Simulation summary

formula	symmetry	case	functional	remark	result	lab value
Zn3Se2Te	Imm2	-1.5% equibiaxial strain in (001)	LC-ωPBE	-	calculated lowest direct band-gap energy E_dir 6.699 eV	-
GaAl2N3	Imm2	-	hybrid DFT (HSE06)	-	calculated lowest direct band-gap energy E_dir 4.615 eV	GaAl2N3 (alloy, P63mc): band gap = 4.87 eV (film, optical transmittance and reflectance)
Zn2PBr	I-42d	-1% axial strain in the [001] direction	hybrid DFT (HSE06)	-	calculated lowest direct band-gap energy E_dir 2.898 eV	-
Sr2CdO3	I4/mmm	-	hybrid DFT (HSE06)	-	calculated lowest direct band-gap energy E_dir 3.289 eV	-
MgCaGe2P4	I-4	-	HSE12s	-	calculated lowest direct band-gap energy E_dir 1.613 eV	-
cristobalite-type PNO	I2_12_12_1	-	hybrid DFT (HSE06)	-	calculated lowest direct band-gap energy E_dir 7.224 eV	-
LuH2I	R-3m	-	DD-r2SCANH	-	calculated lowest direct band-gap energy E_dir 3.296 eV	-
InBN2	P-4m2	(110) biaxial strain, ε_∥ = +1.5%, ε_⊥ = 0	TPSSh	-	calculated lowest direct band-gap energy E_dir 1.279 eV	-
BaSiTeO6	P-6c2	-	DD-r2SCANH	-	calculated lowest direct band-gap energy E_dir 7.258 eV	-
Cs3RbAs4H4	P1	at 3 GPa	hybrid DFT (HSE06)	-	calculated lowest direct band-gap energy E_dir 1.129 eV	-
Rb2KAu3Bi2	R-3m	-	HSE12s	-	calculated lowest direct band-gap energy E_dir 1.581 eV; orientationally averaged effective hole mass (harmonic average) 0.445 m_e; isotropic shear modulus μ (Hill approximation) 5.48 GPa; Hill Young's modulus E_H 14.78 GPa; elastic stiffness c11 25.25 GPa; elastic stiffness c12 8.50 GPa	-
B2NP	Pmn2_1	under 12 GPa pressure	DFT (LDA)	-	calculated lowest direct band-gap energy E_dir 0.719 eV	-
CsLiPdF6	P312	-	DD-RSH-CAM	-	calculated lowest direct band-gap energy E_dir 9.061 eV	-
SrSn3Te3Se	Amm2	-	DFT (r2SCAN)	-	calculated lowest direct band-gap energy E_dir 0.389 eV	-
BeZnTe2	R3m	(0001) biaxial strain, ε_∥ = +4.5%, ε_⊥ = 0	hybrid DFT (HSE06)	-	calculated lowest direct band-gap energy E_dir 2.507 eV	-
half-Heusler TiPtGe	-	+1.6% equibiaxial strain in (001)	RS-DDH	-	calculated lowest direct band-gap energy E_dir 2.040 eV	-
InAlPAs	R3m	under 3 GPa pressure	hybrid DFT (HSE06)	-	calculated lowest direct band-gap energy E_dir 2.312 eV	-
LaAuS2	C2/m	-	hybrid DFT (HSE06)	-	calculated lowest direct band-gap energy E_dir 2.589 eV	-
B4N2PAs	P3m1	-	GFN1-xTB (tight binding)	-	calculated lowest direct band-gap energy E_dir 0.324 eV	-
CsYCdBr6	P312	-	PBE0-1/3	-	calculated lowest direct band-gap energy E_dir 5.986 eV; isotropic shear modulus μ (Hill approximation) 4.60 GPa; Hill Young's modulus E_H 12.21 GPa; elastic stiffness c11 24.05 GPa; elastic stiffness c12 11.81 GPa; elastic stiffness c13 8.21 GPa	-
MnPtO3	R-3	-	hybrid DFT (HSE06)	-	calculated lowest direct band-gap energy E_dir 3.128 eV; largest on-site spin moment 4.318 μB	-
Na2ZnSiSe2S2	C2	-	DSH	-	calculated lowest direct band-gap energy E_dir 4.551 eV	-
InAl2GaAs2Sb2	Pm	-1.5% biaxial strain in the (010) plane	MS0	-	calculated lowest direct band-gap energy E_dir 0.408 eV	-
Ge5S2Se3	R-3m	-	BLYP	doubtful: the gap is so narrow that the bands may be crossed or inverted	calculated lowest direct band-gap energy E_dir 0.027 eV	-
HgZnSe2	Pmc2_1	keeping the HgCdSe2 lattice	hybrid DFT (HSE06)	-	calculated lowest direct band-gap energy E_dir 0.637 eV	-
cubic antiperovskite Mg3NSb	-	under 4 GPa pressure	PBEsol0	-	calculated lowest direct band-gap energy E_dir 2.209 eV	Mg3NSb (Pm-3m): smallest direct gap = 1.3 eV (film, 295 K, optical absorption onset)
CuAu-ordered CuGaS2	P-4m2	-	B3PW91	-	calculated lowest direct band-gap energy E_dir 2.042 eV	CuGaS2 (I-42d): band gap = 2.43 eV
Sn2Ge2SSe3	R3m	uniaxial ε_[11-20] = +1.5%, ε_⊥ = 0	DFT (r2SCAN)	-	calculated lowest direct band-gap energy E_dir 0.442 eV	-
Al2AsSb	I-42d	+1.2% equibiaxial strain in (001)	DFT (LDA)	-	calculated lowest direct band-gap energy E_dir 1.080 eV	-
As4S3O	P1	-	N12-SX	-	calculated lowest direct band-gap energy E_dir 1.397 eV	-
ScGa2N3	Immm	on the lattice of ScIn2N3	DFT (r2SCAN)	-	calculated lowest direct band-gap energy E_dir 0.730 eV	-
CdSiN2	I-42d	under 15 GPa pressure	vdW-DF	-	calculated lowest direct band-gap energy E_dir 2.634 eV	-